Computed values

- AgCO2N6 (P2/c): r²SCAN + spin-orbit coupling band gap Eg including spin-orbit coupling (r2SCAN) 2.29 eV
- GaMg₂NaS₄ (I-42m): r²SCAN + spin-orbit coupling band gap Eg including spin-orbit coupling (r2SCAN) 3.71 eV
- CuYCaSe₂S (Cmcm): r²SCAN + spin-orbit coupling band gap Eg including spin-orbit coupling (r2SCAN) 1.30 eV
- CuLa₃SiS₇ (P6₃): r²SCAN + spin-orbit coupling band gap Eg including spin-orbit coupling (r2SCAN) 2.01 eV
- FrSeH (I4/m): r²SCAN + spin-orbit coupling band gap Eg including spin-orbit coupling (r2SCAN) 3.20 eV
- Li2ZnF4 (C2/m): r²SCAN + spin-orbit coupling band gap Eg including spin-orbit coupling (r2SCAN) 5.85 eV
- C₄H₆FKN₂O₆S (P-1): r²SCAN + spin-orbit coupling band gap Eg including spin-orbit coupling (r2SCAN) 4.58 eV
- C₆H₁₄S₂Te (P-1): r²SCAN + spin-orbit coupling band gap Eg including spin-orbit coupling (r2SCAN) 2.93 eV
- LiBaP (P63/mmc): r²SCAN + spin-orbit coupling band gap Eg including spin-orbit coupling (r2SCAN) 1.33 eV
- LaRbTe₄ (P4/nbm): r²SCAN + spin-orbit coupling band gap Eg including spin-orbit coupling (r2SCAN) 0.67 eV
- ordered Mg₀.₅Hg₀.₅S (Cm): r²SCAN + spin-orbit coupling band gap Eg including spin-orbit coupling (r2SCAN) 1.96 eV
- Mg2[B2O4(OH)](OH) (P21/c): r²SCAN + spin-orbit coupling band gap Eg including spin-orbit coupling (r2SCAN) 6.34 eV
- ordered BaZr₀.₇₅Ti₀.₂₅O₃ (P4/mmm): r²SCAN + spin-orbit coupling band gap Eg including spin-orbit coupling (r2SCAN) 2.23 eV
- NaK₂SbSe₄ (I-42m): r²SCAN + spin-orbit coupling band gap Eg including spin-orbit coupling (r2SCAN) 1.62 eV
- C₃₂H₄₀N₂O₄ (P1): r²SCAN + spin-orbit coupling band gap Eg including spin-orbit coupling (r2SCAN) 3.15 eV
- SnFrP (P6₃mc): r²SCAN + spin-orbit coupling band gap Eg including spin-orbit coupling (r2SCAN) 0.59 eV
- ordered Hg₀.₅Cd₀.₅Te (Cm): r²SCAN + spin-orbit coupling band gap Eg including spin-orbit coupling (r2SCAN) 0.11 eV
- ScVO4 (C2/m): r²SCAN + spin-orbit coupling band gap Eg including spin-orbit coupling (r2SCAN) 2.71 eV; vs experimental value: ScVO4 (I41/amd): optical gap 3.49 eV (77 K, lowest band of the luminescence excitation spectrum)
- K2InGaF6 (R-3): r²SCAN + spin-orbit coupling band gap Eg including spin-orbit coupling (r2SCAN) 3.80 eV
- LiH₂As₃O₉ (P2₁/c): r²SCAN + spin-orbit coupling band gap Eg including spin-orbit coupling (r2SCAN) 3.94 eV
- Ag₂BaSiTe₃Se (Cm): r²SCAN + spin-orbit coupling band gap Eg including spin-orbit coupling (r2SCAN) 0.58 eV
- C₁₈H₁₆N₄Pt (C2/c): r²SCAN + spin-orbit coupling band gap Eg including spin-orbit coupling (r2SCAN) 2.99 eV
- RbNaGa2Cl8 (R-3): r²SCAN + spin-orbit coupling band gap Eg including spin-orbit coupling (r2SCAN) 5.21 eV
- Cs3Sb2Br3Cl6 (P-3m1): r²SCAN + spin-orbit coupling band gap Eg including spin-orbit coupling (r2SCAN) 2.01 eV